First-principles data

r²SCAN run on Sc3InN4 (P4/mmm), C substituting for N (next to 1 In and 5 Sc), 1 in 16 (remark: doubtful: the moment doesn't fit the electron count, so bands are partly filled on this k-mesh) finished: net μ_spin per cell = 0.738 Bohr magnetons, largest on-site spin moment = 0.237 Bohr magnetons
optB88-vdW run on GaAlNAs (P3m1), (11-20) surface, 7.1 Å film finished: specific surface energy = 0.30 J m⁻²
PBE run on Ta2Ga3 (P4/m), (100) facet, 22.4 Å thick film finished: specific surface energy = 1.49 J m⁻²
PBEsol run on Ga4Se3S, sheet (remark: doubtful) finished: IP = 6.02 eV
PBEsol run on Ag4Zn2Si2S5O3 (P1) finished: electron effective mass = 0.26 mₑ
PBEsol run on KRb2Au3Sb2 (R-3m) finished: formation energy from the elements = -0.40 eV per atom
LDA run on ScGaAl2O6 (R3) finished: shear modulus (VRH average) = 110.8 GPa, isotropic Young's modulus in the Voigt–Reuss–Hill (VRH) scheme = 286.4 GPa, C11 = 409.0 GPa, C12 = 180.7 GPa, C13 = 133.2 GPa, C33 = 364.7 GPa
PBEsol run on CoAg (R-3m), (11-20) facet, 8.0 Å thick film finished: mean nearest-neighbor separation = 2.468 angstrom, vertical distance between the film's topmost and bottommost nuclei = 6.946 angstrom, smallest interatomic separation = 2.266 angstrom
SCAN run on wurtzite BP, (10-10) facet, 11.0 Å thick film finished: EA = 4.47 eV
PBEsol run on TiSi5C6 (P3m1), neutral carbon monovacancy (site 5 of 6), cell size N_atoms = 48 finished: mean outward NN displacement Δr around the defect = 0.057 angstrom, largest displacement of a host atom = 0.062 angstrom
SCAN run on Si3C (R3m), magnesium substitutional on silicon (next to 3 C), 1 of 21 replaced (remark: doubtful: it includes the strain energy of another functional's geometry) finished: substitution energy = -1.26 eV
PBE run on FeNiB (Amm2) finished: N(E) within ~0.4 eV of E_F = 0.815 states/eV per atom, near-E_F spin polarization = -31.99 %, largest on-site spin moment = 1.931 Bohr magnetons
PBE run on In3AlP4 (Cm), (010) facet, 4.1 Å thick film finished: computed electronic band gap = 1.95 eV [expt.: In3AlP4 (alloy, P63mc): band gap = 2.05 eV (nanostructure, 300 K, cathodoluminescence)]
MEAM (force field) run on CoCu (P-3m1), (10-10) facet, 4.4 Å thick film finished: specific surface energy = 1.59 J m⁻²
PET-OMat-S (machine-learned potential) run on CdSiCTe (R3m) finished: min. optical phonon freq. at Γ (imag. as negative) = 65.36 1/cm
LDA run on NiAl2 (Immm) finished: N(E) within ~0.2 eV of E_F = 0.252 states/eV per atom, avg. Fermi velocity v_F = 7.800 10⁵ m/s